## VRu3O8 in Immm
DFT-PBEsol results
remark: without LO-TO splitting
top optical phonon: 811 cm-1

## hexagonal LaScO3 in P6_3/mmc
r2SCAN+D3(BJ) results
energy of formation: -3.77 eV/atom

## tetragonal Sc2SiO5 in I4_1/amd
mBEEF results
mean electron mass: 0.86 m_e

## monoclinic ZnCd2C3N6 in C2/m
DFT-PBEsol results
remark: doubtful
hole mass (harmonic mean over directions): 0.822 m_e

## monoclinic Ba2CuAgCd2S5 in Cm
MACE-MPA-0+D3(BJ) (machine-learned potential) results
volume: 23.3 Å³/atom

## CaZrGa in P4/nmm
DFT-HSE06 results
elastic constant C33: 67.66 GPa
elastic constant C44: 19.10 GPa
Poisson's ratio (Hill average): 0.318
longitudinal speed of sound in a polycrystal: 4.221 km/s
transverse speed of sound in a polycrystal: 2.182 km/s
elastic Debye temperature: 244.9 K

## R-Nb2O5 in C2/m, -1% uniaxial strain along [010]
DFT-PBEsol results
volume: 13.8 Å³/atom
expt.: unstrained Nb2O5 (C2/m): volume = 14.64 Å³/atom (diffraction)

## tetragonal Ti3RhNi2 in P4/mmm
DFT-PBEsol results
remark: without LO-TO splitting
top optical phonon: 265 cm-1

## orthorhombic HfTi2Os3Al6 in Imm2
vdW-DF3-opt1 results
volume: 14.8 Å³/atom

## hexagonal CaO in P6_3/mmc, +1.5% equibiaxial strain in (0001)
r2SCAN+D4 results
lowest optical phonon at the zone centre (negative if imaginary): 177.5 cm⁻¹
mean electronic relative permittivity: 3.584
long-wavelength refractive index (mean over directions): 1.893
birefringence (extraordinary less ordinary index): 0.019
expt.: unstrained CaO (Fm-3m): refractive index = 1.838 (free lime in clinker); unstrained CaO (rocksalt, Fm-3m): electronic permittivity = 3.33

## KTlTe2 in I4/mcm
BEEF-vdW results
shear modulus (Hill average): 8.52 GPa
Young's modulus (Hill average): 21.67 GPa
elastic constant C11: 26.37 GPa
elastic constant C12: 11.60 GPa
elastic constant C13: 7.12 GPa
elastic constant C33: 39.19 GPa

## tetragonal ordered CdGe0.5Si0.5As2 in I-4
DFT-r2SCAN results
lowest optical phonon at the zone centre (negative if imaginary): 48.79 cm⁻¹
mean lattice thermal conductivity at 300 K: 7.161 W/(m K)
lattice thermal conductivity across the c axis at 300 K: 7.361 W/(m K)
lattice thermal conductivity along the c axis at 300 K: 6.762 W/(m K)
mean lattice thermal conductivity at 300 K with a single isotope of each element: 7.264 W/(m K)